Calculations on cubic SrSnO3 (Pm-3m) (-2% uniaxial strain along [001]) with DFT (PBEsol) yield an average ε∞ of 4.441 and a long-wavelength refractive index n∞ averaged over polarisation directions of 2.107.
With DFT (PBEsol), we obtain for In2GaP3 (I-4m2) (biaxially strained by -2% in the (001) plane) (remark: without LO-TO splitting) a maximum zone-center phonon frequency (no LO-TO splitting) of 353 cm-1.
Calculations on Ta2VMn (P2/m) with vdW-DF-cx yield a lowest zone-center optical phonon frequency (negative if imaginary) of 118.6 cm-1.
With GFN1-xTB (tight binding), we obtain for a 2D sheet of ordered WSe1.5S0.5 (biaxial strain ε∥ = +1%) an E_strain of 2.384 meV/atom and a mean normal membrane stress (tension positive) of 1.218 N/m.
With PET-OMat-S (machine-learned potential), we obtain for Fe3Co2Ni (P-3m1) (biaxially strained by +1.5% in the (0001) plane) an E_strain of 5.770 meV/atom and an average of the two in-plane principal stresses (tension taken as positive) of 5.286 GPa.
Calculations on Zn3SSeTe (P3m1) (biaxially strained by +1.5% in the (0001) plane) with PET-OMat-S (machine-learned potential) yield a mean atomic volume of 25 A^3/atom.
With DFT-LDA, we obtain for a 2D sheet of SrBiS2F an electron affinity of 4.7 eV.
Calculations on Zn3P2O8 (C2/c) with vdW-DF2 (remark: doubtful) yield a hole effective mass (harmonic mean over directions) of 3.617 m₀.
Calculations on Au4GaPb (R3) with DFT (PBEsol) yield a mean atomic volume of 19 A^3/atom.
With DFT-LDA, we obtain for ordered In0.5Ga0.5As (P3m1) (remark: without LO-TO splitting) a maximum zone-center phonon frequency (no LO-TO splitting) of 252 cm-1.
With r2SCAN meta-GGA, we obtain for ordered W0.75Mo0.25Ge0.25Si1.75 (Pm) (-3% equibiaxial strain in (010), other strain components zero) a computed VBM–CBM gap of 0.0 eV.
With DFT (PBE), we obtain for In3Al2GaP3As3 (Cm) (under uniaxial strain of -3% in the [001] direction) a me* of 0.07 m₀.
With DFT (PBEsol), we obtain for 51R-SiC a computed VBM–CBM gap of 1.9 eV. In the lab, SiC (6H, P63mc) shows a band gap of 2.86 eV (300 K).
With r2SCAN meta-GGA, we obtain for TiGe2 (Cmcm) a mean atomic volume of 16 A^3/atom. As measured, TiGe2 (Fddd) has a volume of 15.97 Å³/atom (diffraction).
With PBE+D3(BJ), we obtain for MoReS2Se2 (P-6m2) (+0.5% biaxial strain in the (0001) plane) a DOS within ~0.2 eV of EF of 0.416 states/eV per atom, an E_strain of 0.434 meV/atom and an average of the two in-plane principal stresses (tension taken as positive) of 0.863 GPa.
Calculations on Co (Fm-3m) with DFT-LDA (remark: doubtful) yield a DOS within ~0.4 eV of EF of 2.256 states/eV per atom.
With DFT-LDA, we obtain for FeCoPdNi (P4mm) (remark: doubtful) a mean Fermi velocity ⟨vF⟩ of 2.306 10⁵ m/s.
With PBE+D3, we obtain for ordered Cd0.8Hg0.2S (P3m1) (P3m1 ordering, 20% unlike pairs) (remark: doubtful: it includes the strain energy of another functional's geometry) a formation energy from the elements of -0.6 eV atom⁻¹.
With HSEsol, we obtain for Rb2MnF6 (Fm-3m) (-0.8% biaxial strain in the (111) plane) a computed VBM–CBM gap of 5.6 eV.
Calculations on ordered Sn1.5Ge0.5SiN4 (Pm) with DFT (PBEsol) yield a me* of 0.25 m₀.
Calculations on Sr2TiMnO6 (Fm-3m) with r2SCAN meta-GGA (remark: not the ground state; doubtful: it includes the strain energy of another functional's geometry) yield a formation energy from the elements of -3.1 eV atom⁻¹.
Calculations on ordered Hf0.5Ti0.5O2 (P-4m2) (under 12 GPa) with r2SCAN meta-GGA (remark: doubtful) yield a me* of 1.11 m₀.
With r2SCAN meta-GGA, we obtain for AlBN2 (R3m) a me* of 0.42 m₀.
Calculations on ordered Ga0.75Al0.25N (P3m1) (biaxially strained by +0.5% in the (0001) plane) with DFT-LDA yield a computed VBM–CBM gap of 2.5 eV. As measured, Ga0.75Al0.25N (alloy, amorphous) has an optical gap of 4.1 eV (film, from transmission cutoff near 300 nm, UV-visible transmission).